Task: estimate the PBEsol result for CdCa3O4 (Pm-3m).
Answer: transverse speed of sound in a polycrystal 4.005 km/s and elastic Debye temperature 556.7 K

Q: What does PBEsol give for L10 ZnPt (P4/mmm) (P = 5 GPa)?
A: The change in volume is -2.302 %.

Q: What does GW (G₀W₀@PBE) give for barium fluorotitanate (BaTiF6) (R-3m)?
A: The calculated band gap is 8.13 eV.

Q: What does PBEsol+D3(BJ) give for fluorite-type barium difluoride (P = 2.5 GPa)?
A: The electron effective mass is 0.48 m_e.

Q: What does LDA give for L12 Ir3Zr?
A: The volume is 15.1 Å³/atom.
Measurements on it find a volume of 15.29 Å³/atom (diffraction).

Task: estimate the PBEsol result for Si2CSn (Fmm2) (uniaxial strain ε = +2% along [001]).
Answer: volume 18.7 Å³/atom

Q: What does r2SCAN give for AlTi2N (P63/mmc)?
A: The density of states within about 0.2 eV of the Fermi level is 0.448 states/eV per atom.

Q: What does LDA give for ThCr2Si2-type Cu2BaS2 ((001) biaxial strain, ε = +1%)?
A: The calculated band gap is 0.23 eV.
In the lab, unstrained Cu2BaS2 (α, Pnma) shows a band gap of 2.3 eV.

Task: estimate the PBEsol result for zinc-blende SiGe (F-43m).
Answer: hole mass (harmonic mean over directions) 0.147 m_e, shear modulus (Hill average) 57.34 GPa, Young's modulus (Hill average) 139.2 GPa, elastic constant C11 138.2 GPa and elastic constant C12 52.55 GPa

Task: estimate the PBEsol result for α-Zr (P63/mmc) (at 6 GPa).
Answer: resistivity at 300 K 47.1 μΩ cm
Measurements on Zr (hcp, P63/mmc) at ambient pressure find a resistivity of 41.7 μΩ cm (298 K).

Task: estimate the LDA (VWN) result for Ti2CGe MAX phase (P63/mmc) (+1.5% uniaxial strain along [0001]) (remark: doubtful).
Answer: density of states within about 0.2 eV of the Fermi level 0.396 states/eV per atom

Task: estimate the PBEsol result for chalcopyrite copper gallium ditelluride.
Answer: elastic constant C33 78.34 GPa, elastic constant C44 35.50 GPa, Poisson's ratio (Hill average) 0.295, longitudinal speed of sound in a polycrystal 3.900 km/s, transverse speed of sound in a polycrystal 2.102 km/s and elastic Debye temperature 233.4 K
Experiment gives CuGaTe2 (I-42d) a longitudinal speed of sound of 3.98 km/s (roughly, by ultrasonic pulses), a transverse speed of sound of 2.115 km/s (polycrystal, ultrasonic pulse-echo) and a Debye temperature of 182 K (chalcopyrite).

Task: estimate the PBEsol result for purple plague (gold dialuminide) (P = 2.5 GPa).
Answer: resistivity at 300 K 5.6 μΩ cm
When AuAl2 (face-centred cubic, Fm-3m) at ambient pressure is measured, the resistivity is 7.9 μΩ cm.

Q: What does r2SCAN give for NbRuSi (F-43m) (remark: doubtful)?
A: The electron-phonon coupling constant λ is 1.866 and the electrons' mean free path at 300 K is 0.890 nm.

Task: estimate the revTPSS result for CsCl-type OsZr.
Answer: density of states within about 0.2 eV of the Fermi level 0.200 states/eV per atom

Q: What does PBEsol give for rock-salt PbSe (Fm-3m) (at 6 GPa)?
A: The volume is 25.9 Å³/atom.
In experiments on PbSe (Fm-3m) at ambient pressure, the volume is 28.45 Å³/atom (120 K, diffraction).